Simulation summary

DFT-HSE06 predicts that corundum-type manganese(III) oxide has a cell volume per atom of 10.2 Å^3/atom. As measured, Mn2O3 (Ia-3) has a volume of 10.45 Å³/atom (diffraction).
r2SCAN+D3(BJ) gives nickel(II) telluride (NiTe) (space group R$\bar{3}$m, no. 166) (+1% strain applied along the [1$\bar{1}$00] axis) a cell volume per atom of 20.9 Å^3/atom. Experimentally, unstrained NiTe (P63/mmc) has a volume of 18.45 Å³/atom (diffraction).
DFT-HSE06 predicts that Au$_{4}$Si (space group I$\bar{4}$2m, no. 121) (-3% strain applied along the [110] axis) has a cell volume per atom of 17.9 Å^3/atom.
PBEsol+D3 predicts that ordered ZnSe$_{0.5}$Te$_{0.5}$ (space group P3m1, no. 156) has a cell volume per atom of 24.3 Å^3/atom.
DFT (LDA) predicts that LaCu$_{2}$Al$_{3}$ (space group P6/mmm, no. 191) has a cell volume per atom of 16.7 Å^3/atom.
DFT-PBEsol gives Ta$_{2}$V$_{3}$Ni (space group R$\bar{3}$m, no. 166) a cell volume per atom of 14.1 Å^3/atom.
PET-OMat-S (machine-learned potential) predicts that CuSn2 (space group Fm-3m) has a cell volume per atom of 22.9 Å^3/atom.
SOGGA gives RuAuF$_{6}$ (space group R$\bar{3}$, no. 148) (remark: not the ground state) a cell volume per atom of 14.3 Å^3/atom.